{"compound": "cubic RbSnBr₃", "space_group": "Pm3̄m, cubic", "method": "PBE", "theoretical band gap [eV]": 0.57}
{"compound": "ScInO3", "space_group": "P63/mmc", "method": "r2SCAN", "density [g cm⁻³]": 5.341, "mean distance to the closest neighbouring atom [Å]": 2.108, "lattice constant a [Å]": 3.483, "cell parameter along the c axis [Å]": 12.29, "mean In-site bond distance (CN = 5) [Å]": 2.068}
{"compound": "K2TaNbO6", "space_group": "P4mm", "system": "+1.5% uniaxial strain along [100]", "method": "WC", "remark": "doubtful", "electron effective mass m* [m₀]": 0.41}
{"compound": "tetragonal Hg₂ClI", "space_group": "I4mm, tetragonal", "system": "+2% [110] uniaxial strain", "method": "rev-vdW-DF2", "minimum optical phonon frequency ω_min at the Γ point (imaginary modes negative) [cm⁻¹]": 30.51}
{"compound": "rutile MgF₂", "experiment": "volume = 10.87 Å³/atom (diffraction)", "method": "PBE+U", "atomic volume [A^3/atom]": 11.6}
{"compound": "tetragonal Nb₃MoCo₈", "space_group": "P4̄m2, tetragonal", "system": "under 12 GPa", "method": "PBE", "atomic volume [A^3/atom]": 12.0}
{"compound": "GeTiO4", "space_group": "P312", "method": "r2SCAN", "density [g cm⁻³]": 2.423, "mean distance to the closest neighbouring atom [Å]": 1.752, "lattice constant a [Å]": 5.568, "cell parameter along the c axis [Å]": 9.421, "mean Ti-site bond distance (CN = 4) [Å]": 1.807}
{"compound": "tetragonal MgB₂H₈", "space_group": "P4₂nm, tetragonal", "system": "biaxially strained by -0.5% in the (100) plane", "method": "PBEsol", "remark": "doubtful", "hole effective mass (harmonic mean over directions) [m₀]": 2.149}
{"compound": "ZrMoN2", "space_group": "P-3m1", "system": "+1.5% biaxial strain in the (0001) plane", "method": "SevenNet-0 (machine-learned potential)", "E(ε) − E(0) [meV/atom]": 6.556, "average in-plane stress (tensile positive) [GPa]": 6.139}
{"compound": "rhombohedral Sr₂BN₂Br", "space_group": "R3̄m, rhombohedral", "system": "biaxially strained by -2% in the (0001) plane", "method": "PBEsol", "electron effective mass m* [m₀]": 0.36}
{"compound": "orthorhombic K₂NiInF₇", "space_group": "Ima2, orthorhombic", "method": "PBE+U", "net magnetization [μB per atom]": 0.00}
{"compound": "monoclinic LaScSi₂O₇", "space_group": "C2, monoclinic", "method": "PBEsol", "atomic volume [A^3/atom]": 12.7}
{"compound": "Co6HgSn", "space_group": "R-3m", "method": "WC", "net magnetization [μB per atom]": 1.05}
{"compound": "monoclinic PbGa₂O₄", "space_group": "Cc, monoclinic", "method": "PBE", "remark": "doubtful", "electron effective mass m* [m₀]": 0.98}
{"compound": "rhombohedral PbHfO₂F₂", "space_group": "R3m, rhombohedral", "method": "r2SCAN", "theoretical band gap [eV]": 3.82}
{"compound": "monoclinic NiSnNb₂O₈", "space_group": "C2/m, monoclinic", "system": "biaxially strained by +0.5% in the (001) plane", "method": "PET-OMat-S (machine-learned potential)", "E(ε) − E(0) [meV/atom]": 0.450, "average in-plane stress (tensile positive) [GPa]": 1.016}
{"compound": "cubic K₂AuMnF₆", "space_group": "Fm3̄m, cubic", "method": "PBEsol", "mean density of states in a window of roughly ±0.2 eV centred on EF [states/eV per atom]": 0.139, "spin polarization around the Fermi energy [%]": 100, "largest local spin magnetic moment μ_spin [μB]": 3.328}
{"compound": "tetragonal NaAgSc₂Te₄", "space_group": "P4/mmm, tetragonal", "method": "AM05", "mean density of states in a window of roughly ±0.2 eV centred on EF [states/eV per atom]": 0.265}
{"compound": "orthorhombic SiC", "space_group": "Pmm2, orthorhombic", "system": "biaxially strained by +4.5% in the (100) plane", "method": "LDA", "mean density of states in a window of roughly ±0.4 eV centred on EF [states/eV per atom]": 0.188}
{"compound": "W2MoN3", "space_group": "R32", "system": "R32 order with 58% unlike pairs", "method": "MACE-MPA-0 (machine-learned potential)", "atomic volume [A^3/atom]": 9.9}
{"compound": "cubic double perovskite Ba₂YNbO₆", "system": "keeping the Ba₂ScNbO₆ lattice", "experiment": "unstrained Ba2YNbO6 (Fm-3m): band gap = 3.8 eV (powder, diffuse reflectance)", "method": "PBEsol", "theoretical minimum direct energy gap [eV]": 3.103}
{"compound": "monoclinic CaFe₂Si₄O₁₂", "space_group": "C2, monoclinic", "method": "PBEsol", "remark": "not the ground state; doubtful: differences from other cells or methods may come from unequal k-meshes, smearings or other settings", "largest local spin magnetic moment μ_spin [μB]": 3.823}
{"compound": "orthorhombic MgCd₂PbO₄", "space_group": "Amm2, orthorhombic", "method": "LDA", "remark": "doubtful", "hole effective mass (harmonic mean over directions) [m₀]": 3.344}
{"compound": "orthorhombic Mo₂CrAs", "space_group": "I222, orthorhombic", "method": "PBE", "net magnetization [μB per atom]": 0.00}
{"compound": "orthorhombic GeAs₂S₂Te₂", "space_group": "Imm2, orthorhombic", "system": "under 3 GPa", "method": "PBEsol", "atomic volume [A^3/atom]": 22.5}
{"compound": "trigonal Ga₃Al₅As₈", "space_group": "P3m1, trigonal", "system": "biaxially strained by -2.4% in the (112̄0) plane", "method": "r2SCAN", "electron effective mass m* [m₀]": 0.15}
{"compound": "monoclinic ZnSiN₂", "space_group": "P2₁/c, monoclinic", "method": "LDA", "atomic volume [A^3/atom]": 10.6}
{"compound": "orthorhombic W₂Ag", "space_group": "Fmmm, orthorhombic", "system": "+0.75% [100] uniaxial strain", "method": "PBE", "atomic volume [A^3/atom]": 16.6}
{"compound": "trigonal VSiC₂", "space_group": "P3m1, trigonal", "method": "MACE-MPA-0 (machine-learned potential)", "elastic constant C44 [GPa]": 63.44}
{"compound": "In5AlN6", "space_group": "Cm", "method": "PBE", "density [g cm⁻³]": 6.290, "mean distance to the closest neighbouring atom [Å]": 2.084, "lattice constant a [Å]": 12.89, "lattice parameter b [Å]": 3.494, "cell parameter along the c axis [Å]": 8.307, "angle between the a and c axes of the conventional cell [degrees]": 104.9}
{"compound": "monoclinic In₆Te₇", "space_group": "P2₁/m, monoclinic", "method": "PET-OMAD-S (machine-learned potential)", "shear modulus (VRH average) [GPa]": 13.23, "Hill-averaged Young's modulus [GPa]": 34.91, "Poisson's ratio (Voigt–Reuss–Hill average)": 0.319, "polycrystalline P-wave velocity [km s⁻¹]": 2.717, "transverse elastic wave velocity in the polycrystal [km s⁻¹]": 1.401, "Debye temperature ΘD from the average sound velocity [K]": 150.3}
{"compound": "monoclinic MnBr₂", "space_group": "C2/m, monoclinic", "system": "+1.5% shear deformation between [010] and [001]", "experiment": "unstrained MnBr2 (CdI2 type, P-3m1): ordered moment = 5 μB (for Mn)", "method": "rev-vdW-DF2", "largest local spin magnetic moment μ_spin [μB]": 4.369, "E(ε) − E(0) [meV/atom]": 0.109, "tangential stress [GPa]": 0.090}